Calculated properties

scheelite HfGeO$_4$ was studied in PBE0, where its computed band gap equals 7.00 eV.
Within r2SCAN+rVV10, Hg$_3$BeTe$_4$ (P-43m) is found to have a computed band gap of 0.52 eV.
CaSn$_2$O$_3$ (Pnma) was studied in DFT-HSE06, where its computed band gap equals 2.11 eV.
Zn2SnSiAs4 (I-4) was studied in evGW0, where its computed band gap equals 1.49 eV.
AlAsO$_3$ (R-3) was studied in G0W0 with spin-orbit coupling, where its computed band gap equals 6.48 eV.
Within G0W0 with spin-orbit coupling, Zr$_3$SiO$_8$ (I-42m) is found to have a computed band gap of 6.15 eV.
Within DFT-r2SCAN, beta-Zr$_2$O(PO$_4$)$_2$ is found to have a computed band gap of 4.88 eV.
Within DFT-HSE06, Zn$_3$BeS$_4$ (R3m) is found to have a computed band gap of 3.88 eV.
Within DFT-HSE06, α-ZrW$_2$O$_8$ is found to have a computed band gap of 5.26 eV. Measurements on it find a band gap of 4.0 eV.
Within DD-r2SCANH, MgB$_7$ (Imma) is found to have a computed band gap of 2.28 eV. In the lab, it shows a band gap of 1.9 eV (single crystal, UV-vis spectroscopy).
Tl$_2$Mg$_3$Cl$_8$ (R-3m) was studied in r2SCAN+rVV10, where its computed band gap equals 4.26 eV.
BiAlTeO$_6$ (P-31c) was studied in G0W0 with spin-orbit coupling, where its computed band gap equals 4.07 eV.